| crystal | space group | case | functional | remark | result | observed |
|---|---|---|---|---|---|---|
| monoclinic Au2CuSn3 | C2/m, No. 12 | (100) biaxial strain, ε_∥ = -3.6%, ε_⊥ = 0 | r2SCAN | - | theoretical band gap 0.00 eV | - |
| cubic KNaVF6 | F-43m, No. 216 | (001) biaxial strain, ε_∥ = +2%, ε_⊥ = 0 | MACE-MPA-0 (machine-learned potential) | - | energy relative to the unstrained cell 2.548 meV/atom; mean in-plane stress, positive in tension 1.125 GPa | - |
| Ga4Te2SeS | - | ultrathin sheet, under an in-plane biaxial strain of -1.2% | PET-OMat-S (machine-learned potential) | - | energy relative to the unstrained cell 2.441 meV/atom; mean in-plane stress, positive in tension -0.994 N/m | - |
| monoclinic NbTi3Ge4Si4 | C2, No. 5 | - | r2SCAN | - | theoretical band gap 0.00 eV | - |
| KLaCrO4 | I4mm | - | MACE-MPA-0 (machine-learned potential) | - | shear modulus (Hill average) 33.56 GPa; Young's modulus (Hill average) 90.08 GPa; elastic constant C11 158.1 GPa; elastic constant C12 53.39 GPa; elastic constant C13 75.43 GPa; elastic constant C33 131.5 GPa | - |
| hexagonal LaFe3Si2 | P6/mmm, No. 191 | - | SevenNet-l3i5 (machine-learned potential) | - | bulk modulus 136 GPa | - |
| HFeO2 | P-1 | at 4 GPa | LDA | doubtful | electron effective mass 4.58 m_e | - |
| B2 cobalt aluminide | - | - | PBEsol | - | volume 11.2 Å³/atom | - |
| Mg3MnTe4 | P-4m2 | - | LDA | - | largest spin moment on one atom 4.280 μB | - |
| trigonal Cd5Zn3S7Se | P3m1, No. 156 | - | Stillinger-Weber (force field) | - | shear modulus (Hill average) 38.40 GPa; Young's modulus (Hill average) 97.90 GPa; elastic constant C11 128.2 GPa; elastic constant C12 46.81 GPa; elastic constant C13 42.77 GPa; elastic constant C33 130.8 GPa | - |
| monoclinic Hf2Ta3C5 | C2/m, No. 12 | [010] axis strained by -3%, remaining dimensions unchanged | PBE | - | density of states within about 0.2 eV of the Fermi level 0.270 states/eV per atom; uniaxial stress, positive in tension -22.67 GPa | - |
| GeSi3O8 | P-4m2 | at 6 GPa | PBE | doubtful | hole mass (harmonic mean over directions) 1.820 m_e | - |
| monoclinic zirconia | - | - | r2SCANh | - | theoretical band gap 5.02 eV | band gap = 5.5 eV |
| trigonal Te | P3121 | - | LDA | - | shear modulus (Hill average) 25.04 GPa; Young's modulus (Hill average) 62.07 GPa; elastic constant C11 59.33 GPa; elastic constant C12 15.01 GPa; elastic constant C13 35.56 GPa; elastic constant C33 89.11 GPa | shear modulus = 16.7 GPa (A8), Young's modulus = 41.4 GPa, C11 = 34.4 GPa (single crystal), C12 = 8.6 GPa (trigonal, adiabatic), C13 = 24.9 GPa (single crystal), C33 = 72.2 GPa (trigonal, adiabatic) |
| monoclinic HfNb3S8 | C2/m, No. 12 | - | PBE+D3(BJ) | - | density of states within about 0.4 eV of the Fermi level 0.460 states/eV per atom; energy relative to the P-3m1 order 0.522 meV/atom | - |
| WSTe | - | ultrathin sheet, under an in-plane biaxial strain of -1% | r2SCAN | doubtful | ionization potential 4.46 eV | - |
| Fe3Co4Ni5 | P2/m | +4.5% shear strain between [001] and [010] | MEAM (force field) | - | energy relative to the unstrained cell 8.101 meV/atom; shear stress 5.130 GPa | - |
| monoclinic KNaH2Te2 | Pm, No. 6 | under uniaxial strain of +2.4% in the [010] direction | PBE | - | longest distance from Na to its first shell of neighbours 4.039 Å; mean transverse strain -0.504 % | - |
| BaPbHfZrO6 | Pmmm | +2% uniaxial strain along [010] | rSCAN | - | theoretical band gap 3.86 eV | - |
| monoclinic MgZnSn2O6 | Pm, No. 6 | under uniaxial strain of +0.5% in the [010] direction | HSE06@PBE | - | theoretical band gap 2.09 eV | - |
| rhombohedral Y2ScAlN4 | R-3m, No. 166 | - | MACE-MPA-0 (machine-learned potential) | without LO-TO splitting | highest zone-center phonon 620 cm-1 | - |
| RbCOF3 | P21/c | - | SevenNet-l3i5 (machine-learned potential) | - | bulk modulus 13 GPa | - |
| monoclinic KO3Cl | P21/m | - | PBEsol | - | formation energy -0.85 eV/atom | formation enthalpy = -397.7 kJ/mol, or -0.8244 eV/atom (298.15 K, National Bureau of Standards evaluation of thermochemical measurements) |
| Na4PbCTe | R3m | - | WC | - | electron effective mass 0.77 m_e | - |